Calculated properties

MoPt2-type VPt2 | rev-vdW-DF2 | electronic density of states near the Fermi level (within about 0.2 eV): 0.696 states/eV per atom | mean Fermi velocity ⟨v_F⟩: 4.611 10⁵ m/s
Th3Se3H3IBr2 (Cm, No. 8) | r2SCAN+D3(BJ) | E_f: -1.66 eV atom⁻¹
Ba2Co3S5 (Cmmm) | GGA-PBEsol (remark: not the ground state; doubtful: it relaxed to a cell whose proportions differ from the given one's by over 8%) | net magnetization: 0.41 μB per atom
LaAg3Al2 (P6/mmm, No. 191) | HSE12s+SOC | calculated bandgap: 0.00 eV
V2RhC (R-3m, No. 166) | DFT-LDA | volume: 11.0 Å3/atom
ordered Hf0.5Ti0.5Se2 (P21, No. 4) | GGA-PBEsol | E_f: -1.09 eV atom⁻¹
ordered PdAl0.5Ga0.5 (P4/mmm, No. 123) | r2SCAN meta-GGA | volume: 14.3 Å3/atom
LiSr2NTe (P4/mmm) | HSE06 hybrid DFT | calculated bandgap: 0.97 eV
Pb2Sn3HgSe6 (Cm, No. 8) | SevenNet-l3i5 (machine-learned potential) (remark: without LO-TO splitting) | highest optical phonon frequency at Γ: 150 cm^-1
ZrZn2Sb (I-4m2) | HSE06 hybrid DFT | calculated bandgap: 0.00 eV
2H-copper aluminum dioxide, -3.6% (11-20) biaxial strain | GGA-PBEsol | volume: 9.4 Å3/atom [experiment: unstrained CuAlO2 (P63/mmc): volume 9.99 Å³/atom (diffraction)]
YMnPb (P63/mmc), on the lattice of ScMnPb | MS-PBEl | calculated bandgap: 0.00 eV
Ba2SeH2 (P-3m1, No. 164), under an applied pressure of 8 GPa | HSE06 hybrid DFT | volume: 22.9 Å3/atom
LuScNb2O8 (I-4m2, No. 119) | HSE06 hybrid DFT (remark: without LO-TO splitting) | highest optical phonon frequency at Γ: 954 cm^-1
Sr4Br3Cl5 (Pm), +3.6% shear strain between [100] and [010] | DSH | calculated lowest direct bandgap: 8.043 eV
ordered Hg0.2Cd0.8Se (R3m, No. 160) | PET-MAD-S 1.6 (machine-learned potential) | G_VRH: 14.57 GPa | Hill-averaged Young's modulus: 39.67 GPa | C11: 71.51 GPa | C12: 37.77 GPa | C13: 33.61 GPa | C33: 76.24 GPa
Mg2CdHgZn2Te6 (P2), +2.4% biaxial strain in the (001) plane, other dimensions held | r2SCAN-L | calculated bandgap: 0.55 eV
PdTeO3 (P21/m), +1% biaxial strain in the (001) plane, other dimensions held | evGW0@r2SCAN | calculated lowest direct bandgap: 2.444 eV
potassium metagallate (P63/mmc, No. 194) | GGA-PBEsol | average electron effective mass: 0.32 mₑ
TiTa2Mo5 (I4/mmm, No. 139) | r2SCAN meta-GGA (remark: doubtful: the average over energy may be far from the value at the Fermi level itself, and can even change the other way) | electronic density of states near the Fermi level (within about 0.2 eV): 0.764 states/eV per atom
AuCu (Pm-3m) | r2SCAN meta-GGA | electronic density of states near the Fermi level (within about 0.2 eV): 0.291 states/eV per atom
ordered Sc2Se1.75S1.25 (C2, No. 5) | r2SCAN meta-GGA | E_f: -2.08 eV atom⁻¹
Pb3SnS4 (R-3m, No. 166) | PET-OMAD-S (machine-learned potential) | lowest optical phonon frequency at Γ (imaginary shown as negative): 36.83 cm^-1
MoPt (Pmma, No. 51) | MS-PBEl | electronic density of states near the Fermi level (within about 0.2 eV): 0.657 states/eV per atom | mean Fermi velocity ⟨v_F⟩: 3.952 10⁵ m/s